With DFT (LDA), we obtain for 1T-TaSe<sub>2</sub> (remark: without LO-TO splitting) a maximum zone-center phonon frequency (no LO-TO splitting) of 271 cm-1.
With DFT-PBE, we obtain for In<sub>2</sub>GaAlO<sub>6</sub> (P-6m2) (remark: without LO-TO splitting) a maximum zone-center phonon frequency (no LO-TO splitting) of 694 cm-1.
Calculations on Hg4SeTe3 (P3m1) with Stillinger-Weber (force field) (remark: without LO-TO splitting) yield a maximum zone-center phonon frequency (no LO-TO splitting) of 202 cm-1.
With DFT-PBE, we obtain for LaYO3 (P-3m1) (remark: without LO-TO splitting) a maximum zone-center phonon frequency (no LO-TO splitting) of 528 cm-1.
Calculations on GaP (P6<sub>3</sub>/mmc) with optB88-vdW (remark: without LO-TO splitting) yield a maximum zone-center phonon frequency (no LO-TO splitting) of 430 cm-1. As measured, GaP (zincblende, F-43m) has a highest zone-centre phonon of 365 cm⁻¹ (quoted experimental phonon frequency).
With DFT-PBEsol, we obtain for Ge<sub>3</sub>Si (P6<sub>3</sub>mc) (biaxially strained by -0.8% in the (0001) plane) (remark: without LO-TO splitting) a maximum zone-center phonon frequency (no LO-TO splitting) of 403 cm-1.
With SevenNet-l3i5 (machine-learned potential), we obtain for Ta<sub>3</sub>SbS<sub>10</sub> (Pmm2) (remark: doubtful: it relaxed to a cell whose proportions differ from the given one's by over 8%; without LO-TO splitting) a maximum zone-center phonon frequency (no LO-TO splitting) of 384 cm-1.
Calculations on InBNP (P-6m2) with PBE+D3(BJ) (remark: without LO-TO splitting) yield a maximum zone-center phonon frequency (no LO-TO splitting) of 744 cm-1.
With MACE-MPA-0 (machine-learned potential), we obtain for Cd<sub>6</sub>As<sub>3</sub>Sb (R-3m) (remark: without LO-TO splitting) a maximum zone-center phonon frequency (no LO-TO splitting) of 156 cm-1.
Calculations on GeSi5C6 (P3m1) (-4.5% biaxial strain in the (0001) plane, other dimensions held) with SevenNet-l3i5 (machine-learned potential) (remark: without LO-TO splitting) yield a maximum zone-center phonon frequency (no LO-TO splitting) of 931 cm-1.
With rigid-ion Morse (force field), we obtain for MgAl<sub>2</sub>O<sub>4</sub> (Imma) (remark: without LO-TO splitting) a maximum zone-center phonon frequency (no LO-TO splitting) of 875 cm-1. Experiment gives MgAl2O4 (cubic spinel, Fd-3m) a highest zone-centre phonon of 768 cm⁻¹ (single crystal, confocal Raman).
Calculations on δ′-LiAl3 (Pm-3m) with CHGNet 0.3.0 (machine-learned potential) (remark: without LO-TO splitting) yield a maximum zone-center phonon frequency (no LO-TO splitting) of 325 cm-1.
Calculations on Ga<sub>2</sub>In<sub>3</sub>N<sub>4</sub>As (Imm2) with MACE-MPA-0 (machine-learned potential) (remark: without LO-TO splitting) yield a maximum zone-center phonon frequency (no LO-TO splitting) of 556 cm-1.
Calculations on AgInSTe (I2<sub>1</sub>2<sub>1</sub>2<sub>1</sub>) with PET-MAD-S 1.6 (machine-learned potential) (remark: without LO-TO splitting) yield a maximum zone-center phonon frequency (no LO-TO splitting) of 287 cm-1.
Calculations on TaNbCo<sub>6</sub> (P4/mmm) with MACE-MPA-0 (machine-learned potential) (remark: without LO-TO splitting) yield a maximum zone-center phonon frequency (no LO-TO splitting) of 240 cm-1.
With PET-MAD-S 1.6 (machine-learned potential), we obtain for PdNiSi<sub>2</sub> (P4mm) (at a pressure of 3 GPa) (remark: without LO-TO splitting) a maximum zone-center phonon frequency (no LO-TO splitting) of 406 cm-1.
With MACE-MPA-0 (machine-learned potential), we obtain for Ti2Cd (I4/mmm) (remark: without LO-TO splitting) a maximum zone-center phonon frequency (no LO-TO splitting) of 265 cm-1.
With DFT-r2SCAN, we obtain for α-GeTe (R3m) (+1.6% biaxial strain in (11-20), no Poisson relaxation) (remark: without LO-TO splitting) a maximum zone-center phonon frequency (no LO-TO splitting) of 160 cm-1. When unstrained GeTe (rhombohedral, R3m) is measured, the highest zone-centre phonon is 122 cm⁻¹ (A1 mode, Raman).
Calculations on Rb<sub>2</sub>PbSnI<sub>6</sub> (P4/mmm) with PET-MAD-S 1.6 (machine-learned potential) (remark: without LO-TO splitting) yield a maximum zone-center phonon frequency (no LO-TO splitting) of 124 cm-1.
Calculations on Al<sub>4</sub>Ga<sub>3</sub>N<sub>5</sub>As<sub>2</sub> (R3m) with PET-OMat-S (machine-learned potential) (remark: without LO-TO splitting) yield a maximum zone-center phonon frequency (no LO-TO splitting) of 790 cm-1.
Calculations on an isolated sheet of MoS<sub>2</sub> (uniaxial Δa/a<sub>0</sub> = +1.5%, with a the shortest lattice vector) with REBO (force field) (remark: without LO-TO splitting) yield a maximum zone-center phonon frequency (no LO-TO splitting) of 501 cm-1.
With PET-OMAD-S (machine-learned potential), we obtain for AlBN<sub>2</sub> (P3m1) (-3% biaxial strain in (0001), no Poisson relaxation) (remark: without LO-TO splitting) a maximum zone-center phonon frequency (no LO-TO splitting) of 1189 cm-1.
With DFT-PBE, we obtain for CsCl-type CoAl (in the CoFe lattice) (remark: without LO-TO splitting) a maximum zone-center phonon frequency (no LO-TO splitting) of 331 cm-1.
Calculations on ZrTiSi<sub>2</sub> (Pmmm) with DFT (LDA) (remark: without LO-TO splitting) yield a maximum zone-center phonon frequency (no LO-TO splitting) of 379 cm-1.